Computed values

Within GGA-PBE, orthorhombic Co2Pd3Sb2 (Ibam, no. 72) is found to have a total magnetic moment per atom of 0.00 μ_B/atom.

VMoBr6 (P-31m) was studied in RPBE, where its total magnetic moment per atom equals 0.51 μ_B/atom.

Within GGA-PBE, tetragonal Ge2LaMn2 (I4/mmm, no. 139) (under +2.25% shear between [001] and [100]) is found to have a total magnetic moment per atom of 0.81 μ_B/atom. Measurements on unstrained Ge2LaMn2 (I4/mmm) find a saturation moment per atom of 0.624 μB (single crystal, 10 K, SQUID magnetometry).

Within GGA-PBE, wurtzite MnN is found to have a total magnetic moment per atom of 0.72 μ_B/atom.

Sr2WMoO6 (Fm-3m) was studied in GGA-PBEsol, where its total magnetic moment per atom equals 0.05 μ_B/atom.

L10 FeNi (under uniaxial strain of -2% in the [110] direction) was studied in GGA-PBEsol, where its total magnetic moment per atom equals 1.56 μ_B/atom. When unstrained Fe0.5Ni0.5 (alloy, Fm-3m) is measured, the saturation moment per atom is 1.56 μB (single crystal, 300 K, disordered, volume magnetization).

Ni (-0.5% (111) biaxial strain) was studied in GGA-PBEsol, where its total magnetic moment per atom equals 0.61 μ_B/atom. As measured, unstrained Ni (fcc, Fm-3m) has a saturation moment per atom of 0.606 μB (0 K).

Within GGA-PBEsol, rhombohedral AgCu2Ni (R-3m, no. 166) is found to have a total magnetic moment per atom of 0.04 μ_B/atom.

B2 BeCo was studied in r²SCAN, where its total magnetic moment per atom equals 0.21 μ_B/atom.

Within PBE+U, NaMn4V3O12 (Im-3) is found to have a total magnetic moment per atom of 1.00 μ_B/atom.

Within GGA-PBEsol, cubic CoF6K3 (Fm-3m, no. 225) (+4.5% biaxial strain in (001), no Poisson relaxation) is found to have a total magnetic moment per atom of 0.40 μ_B/atom.

Within GGA-PBE, Fe2Co4AgSi (R-3m) is found to have a total magnetic moment per atom of 1.23 μ_B/atom.

orthorhombic CHf3N3V (Amm2, no. 38) (in the ferromagnetic phase) was studied in DFT-LDA, where its total magnetic moment per atom equals 0.02 μ_B/atom.

Within GGA-PBE, orthorhombic Nb2O8TaV (Cmm2, no. 35) (remark: not the ground state) is found to have a total magnetic moment per atom of 0.27 μ_B/atom.

Fe4Co3Ni (Im-3m) was studied in DFT-LDA, where its total magnetic moment per atom equals 2.03 μ_B/atom.

Within PBEsol+U, α-FeHO2 (+2% (010) biaxial strain) is found to have a total magnetic moment per atom of 0.00 μ_B/atom.

Within DFT-LDA, monoclinic MnPS3 (C2/m, no. 12) (under uniaxial strain of -1.5% in the [010] direction) is found to have a total magnetic moment per atom of 0.00 μ_B/atom.

Within HSE03, rutile-type F2V (+1% biaxial strain in (001), no Poisson relaxation) is found to have a total magnetic moment per atom of 1.00 μ_B/atom.

KCrAs (P4/nmm) was studied in r²SCAN, where its total magnetic moment per atom equals 0.00 μ_B/atom.

tetragonal MnO6Pb2Ti (P4/mmm, no. 123) was studied in PBE+U, where its total magnetic moment per atom equals 0.31 μ_B/atom.

monoclinic ordered CsFeCl1.5I1.5 (Cm, no. 8) was studied in GGA-PBE, where its total magnetic moment per atom equals 0.80 μ_B/atom.

Within r²SCAN, BiTlCo2O6 (P4mm) is found to have a total magnetic moment per atom of 0.00 μ_B/atom.

Within GGA-PBE, tetragonal Co9Ni2Pt (P4/mmm, no. 123) is found to have a total magnetic moment per atom of 1.39 μ_B/atom.

AgCuCoSn (F-43m) was studied in r²SCAN, where its total magnetic moment per atom equals 0.40 μ_B/atom.

orthorhombic Hf2NbO8Ti (Pmmm, no. 47) was studied in GGA-PBEsol, where its total magnetic moment per atom equals 0.03 μ_B/atom.

Within r²SCAN, orthorhombic CoCu2F7V (Imma, no. 74) is found to have a total magnetic moment per atom of 0.09 μ_B/atom.

L10 FePd (5 GPa) was studied in r²SCAN, where its total magnetic moment per atom equals 1.73 μ_B/atom. Experimentally, FePd (alloy, Fm-3m) at ambient pressure has a saturation moment per atom of 1.685 μB (magnetic induction).

Within GGA-PBEsol, FeCo3 (P4/mmm) is found to have a total magnetic moment per atom of 1.81 μ_B/atom.

orthorhombic Gd3Ge3Mn2 (Cmcm, no. 63) was studied in PBE+U, where its total magnetic moment per atom equals 1.93 μ_B/atom.

BiRuLa2O6 (R3) was studied in vdW-DF-C09 (remark: doubtful: it relaxed to a cell whose proportions differ from the given one's by over 8%), where its total magnetic moment per atom equals 0.10 μ_B/atom.

monoclinic Se4SnV (P2/m, no. 10) (uniaxial [001] strain of +3.6%, laterally clamped) was studied in DFT-LDA, where its total magnetic moment per atom equals 0.08 μ_B/atom.

Within LDA+U, tetragonal F4In2Mn (I4/mmm, no. 139) is found to have a total magnetic moment per atom of 0.71 μ_B/atom.